First-principles data

r2SCAN run on tetragonal Zn4BeS5 (I-4), (120) surface plane finished: specific surface energy = 0.56 J/m^2
r2SCAN run on tetragonal ScC (I4/mmm) finished: net magnetic moment μ = 0.00 Bohr magnetons per atom
r2SCAN+rVV10 run on hexagonal BiTeCl (P63mc) finished: E_f = -0.72 eV atom⁻¹ [experiment: formation enthalpy -165.2 kJ/mol (298 K, from decomposition vapour pressure data)]
phonons at Γ and the response to a field (r2SCAN) run on orthorhombic CuAuS (Cmcm) finished: static dielectric constant used in AMSET = 12.7, effective polar optical phonon energy ħω_po = 15 meV
r2SCAN+rVV10 run on monoclinic Cu2CdSiSeS3 (Cm), (001) surface plane finished: specific surface energy = 0.51 J/m^2
r2SCAN run on orthorhombic Lu3Cu4Si4 (Immm), (001) surface plane finished: specific surface energy = 1.79 J/m^2
G0W0@r2SCAN run on orthorhombic Y2Ge5 (Pmmn) finished: G0W0 electron lifetime at 2 eV = 13.1 fs, electron IMFP at 2 eV (G0W0) = 7.2 nm, electron IMFP at 5 eV (G0W0) = 1.1 nm, inelastic lifetime τ of 2 eV holes in the G0W0 approximation = 6.7 fs, G0W0 hole inelastic mean free path at 2 eV = 3.1 nm
BEEF-vdW run on hexagonal Re2N (P63/mmc), compare: mixture finished: DFT formation energy E_form (BEEF-vdW) = 0.088 eV atom⁻¹, σ(ΔEf) over the BEEF-vdW ensemble = 0.114 eV atom⁻¹, uncertainty in the energy above the competing-phase mixture = 44 meV per atom, share of ensemble functionals that energetically favor it over the mixture of competing phases = 2 % [experiment: Re2N (phase not stated): formation enthalpy 4.1 kJ/mol (298 K)]